Measurements on unstrained Al (Fm-3m) find a plasma energy of 15.1 eV (Drude plasma energy), a plasma energy of 14.8 eV, a plasma energy of 14.76 eV (Drude parameter) and a product of resistivity and mean free path of 7.6 10⁻¹⁶ Ω m² (single crystal, by Fuchs' model, residual resistivity against thickness). Al (uniaxial strain ε = -2% along [001]) was studied in vdW-DF, where its near-Fermi-level density of states (DOS, window half-width ≈ 0.2 eV) equals 0.423 states/eV per atom, its average vF equals 14.40 10⁵ m/s, its Drude plasma energy ħω_p averaged over directions equals 12.43 eV, its basal-plane Drude plasma energy ħω_p equals 12.52 eV, its Drude ħω_p (c-axis component) equals 12.25 eV and its product of resistivity and electron mean free path, averaged over directions equals 5.132 10⁻¹⁶ Ω m².

In the lab, unstrained Cu2 O1 (cuprite, Pn-3m) shows a band gap of 2.17 eV. Within PBE+D3(BJ), Cu2 O1 (Pn-3m) (uniaxial strain ε = +1% along [001]) is found to have a calculated bandgap energy of 0.42 eV.